First-principles data

HSE12s+SOC gives Cu5Sn (P2/m) a cell volume per atom of 13.7 Å3/atom.

hybrid DFT (HSE06) gives tetragonal Fr₂PBr₅ (I4mm) a cell volume per atom of 42.6 Å3/atom.

hybrid DFT (HSE06) gives tetragonal SrPdCuGe₂ (I4̄m2) a cell volume per atom of 19.4 Å3/atom.

DFT (r2SCAN) predicts that rhombohedral In₄Al₄NAs₇ (R3m) has a cell volume per atom of 23.8 Å3/atom.

DFT (r2SCAN) predicts that orthorhombic Ag₂Te (Cmcm) has a cell volume per atom of 26.7 Å3/atom. Experimentally, Ag2Te (P21/c) has a volume of 22.56 Å³/atom (297 K, diffraction).

hybrid DFT (HSE06) gives orthorhombic Rb₂CuAuO₄ (Amm2) a cell volume per atom of 21.0 Å3/atom.

hybrid DFT (HSE06) gives ZnBi2F8 (C2/m) a cell volume per atom of 14.8 Å3/atom.

DFT-PBEsol gives cubic BaZrO₃ (Pm3̄m) a cell volume per atom of 14.6 Å3/atom. Experimentally, it has a volume of 14.73 Å³/atom (diffraction).

DFT (r2SCAN) gives HfWGaC (P-3m1) a cell volume per atom of 14.6 Å3/atom.

PET-MAD-S 1.6 (machine-learned potential) gives hexagonal HfVCN (P6̄m2) a cell volume per atom of 10.3 Å3/atom.

PBEsol+D3 gives tetragonal RbLi₂CuSe₂ (I4mm) a cell volume per atom of 23.7 Å3/atom.

DFT-PBEsol gives rhombohedral Sc₂In₂YN₅ (R3̄m) a cell volume per atom of 12.3 Å3/atom.